Calculated properties

rVV10 gives C5H6N2O5 in P-1 an average volume per atom of 9.1 Å3/atom. When it is measured, the volume is 9.51 Å³/atom (298 K, diffraction).
rigid-ion Morse (force field) predicts that orthorhombic CaZrO3 in Pnma (-0.8% uniaxial strain along [010]) has an average volume per atom of 12.9 Å3/atom. In experiments on unstrained CaZrO3 (Pnma), the volume is 12.87 Å³/atom (diffraction).